DFT results

HSE06@PBE run on cadmium metastannate (CdSnO3) in Cm, no. 8, under biaxial strain of -1% in the (100) plane finished: computed E_gap = 1.9 eV [experimental value: unstrained CdSnO3 (Pnma): band gap = 3.0 eV (powder)]
PBE0@PBE run on BaSrCaMgSi2O8 in P3m1, no. 156, -3% [0001] uniaxial strain finished: computed minimum direct band gap = 7.343 eV
r2SCAN meta-GGA run on SnIn2ZrO6 in R32 finished: cell volume per atom = 13 Å³/atom
MACE-MPA-0 (machine-learned potential) run on ordered In0.4Ga0.6As in I-4m2, no. 119, +0.75% [110] uniaxial strain finished: strain energy per atom = 0.169 meV per atom, uniaxial tensile stress (negative in compression) = 0.282 GPa
DFT (PBE) run on TiMo3N4 in P2/m finished: cell volume per atom = 10 Å³/atom
DFT-LDA run on Cd2Zn2S3Se in P3m1 (remark: doubtful: it includes the strain energy of another functional's geometry) finished: E_form = -0.7 eV atom⁻¹
DFT (PBE) run on ordered Hf0.25Zr0.75N in Pm-3m, no. 221 (remark: doubtful: it includes the strain energy of another functional's geometry) finished: E_form = -1.7 eV atom⁻¹
DFT (PBE) run on Hf3Ti4N7 in R-3m, no. 166, +1.6% (0001) biaxial strain, out-of-plane dimension fixed finished: mean NN distance = 2.207 Å, smallest first-neighbour distance of titanium = 2.168 Å, distance from Ti to its farthest first-shell neighbor = 2.213 Å
SCAN run on ordered Sn0.5Ge0.5O2 in P2/c, no. 13 (remark: doubtful) finished: direction-averaged hole mass mh (harmonic mean) = 2.748 m0
PET-MAD-S 1.6 (machine-learned potential) run on rock salt calcium selenide, -1.2% [111] uniaxial strain finished: cell volume per atom = 26 Å³/atom
rigid-ion Morse (force field) run on BaAl2SnO6 in R32, no. 155 (remark: without LO-TO splitting) finished: highest optical phonon frequency at Γ = 847 cm-1
DFT (PBEsol) run on ordered PbZr0.5Ti0.5O3 in P4mm, no. 99, +1.6% strain along [100], no Poisson relaxation finished: mean NN distance = 2.044 Å, smallest first-neighbour distance of titanium = 1.754 Å, distance from Ti to its farthest first-shell neighbor = 1.978 Å
PBE+U run on Mn2NiV6O18 in P-1, no. 2 finished: largest atomic spin magnetic moment = 4.540 Bohr magnetons
DFT (PBEsol) run on LuYAl2O6 in R32, +1.5% biaxial strain in the (10-10) plane (remark: doubtful: the cells may differ in a second way, such as a distortion that only some of them made, so their differences needn't come from the stated change) finished: strain energy per atom = 3.336 meV per atom, mean in-plane stress (negative in compression) = 4.376 GPa
r2SCAN meta-GGA run on TiNb2TaC4 in P2/m, no. 10, +3% [100] uniaxial strain finished: distance from Nb to its farthest first-shell neighbor = 2.275 Å, mean transverse strain ε_trans = -0.650 %
DFT (PBEsol) run on ordered Cd0.5Zn0.5O in P3m1, no. 156, under biaxial strain of -0.5% in the (0001) plane finished: strain energy per atom = 0.348 meV per atom, mean in-plane stress (negative in compression) = -0.673 GPa
SevenNet-0+D3(BJ) (machine-learned potential) run on bismuth niobate (BiNbO4) in Pmn2_1, no. 31 (remark: doubtful: it relaxed to a cell whose proportions differ from the given one's by over 8%) finished: E_form = -2.0 eV atom⁻¹
revPBE+D3(BJ) run on Ag10Cu2Sn3Sb in Pm, no. 6, +1.6% [010] uniaxial strain finished: computed E_gap = 0.0 eV
PBE+U run on Eu3Au8Sn4 in P6_3mc, no. 186 finished: cell volume per atom = 24 Å³/atom
DFT (PBEsol) run on Ruddlesden–Popper Li2La2Ti3O10, under biaxial strain of +1% in the (110) plane finished: relative change in the (110) interplanar spacing = -0.627 %
GFN1-xTB (tight binding) run on Ga5BiAl2O12 in R3 finished: cell volume per atom = 11 Å³/atom
DFT (PBEsol) run on PbNbO3 in Pm-3m, no. 221 finished: cell volume per atom = 13 Å³/atom
DFT (PBEsol) run on karelianite (vanadium(III) oxide), under biaxial strain of -1% in the (10-10) plane finished: largest atomic spin magnetic moment = 1.010 Bohr magnetons, strain energy per atom = 2.582 meV per atom, mean in-plane stress (negative in compression) = -3.992 GPa [experimental value: unstrained V2O3 (R-3c): ordered moment = 1.2 μB (for V)]
DFT (PBEsol) run on A15 V3Ga in Pm-3n finished: cell volume per atom = 13 Å³/atom
DFT (PBE) run on ordered Hf0.25Ti0.75O2 in Cmmm, no. 65, under biaxial strain of +3% in the (010) plane finished: a-axis length = 6.821 Å, cell length b = 6.604 Å, unit-cell edge length c = 6.260 Å, crystallographic density Dx = 5.301 g/cm3, mean NN distance = 2.007 Å, smallest first-neighbour distance of hafnium = 2.077 Å
DFT (PBEsol) run on ordered Cd0.75Zn0.25S0.5Se0.5 in Pm, no. 6, under biaxial strain of +1.2% in the (001) plane finished: cell volume per atom = 25 Å³/atom
MACE-MPA-0 (machine-learned potential) run on ordered Ba0.5Sr0.5ZrO3 in Cmmm, no. 65 finished: E_form = -3.4 eV atom⁻¹
DFT (PBEsol) run on ScV2N2Br in P-6m2, no. 187 finished: frequency of the lowest Γ-point optical mode (negative values denote imaginary frequencies) = 63.15 cm-1
DFT (PBE) run on ordered Sn0.5Si0.5O2 in P2_1, no. 4, +1.5% strain along [001], no Poisson relaxation (remark: doubtful) finished: direction-averaged hole mass mh (harmonic mean) = 4.536 m0
MACE-MPA-0 (machine-learned potential) run on ordered Al0.5InGa0.5O3 in R3, no. 146 finished: frequency of the lowest Γ-point optical mode (negative values denote imaginary frequencies) = 134.2 cm-1
DFT (PBE) run on Li2CdSiO4 in C2221, +1% uniaxial strain along [001] finished: me* = 0.48 m0
HSE06 hybrid DFT run on Y2ScInN4 in I-4m2 finished: computed minimum direct band gap = 1.878 eV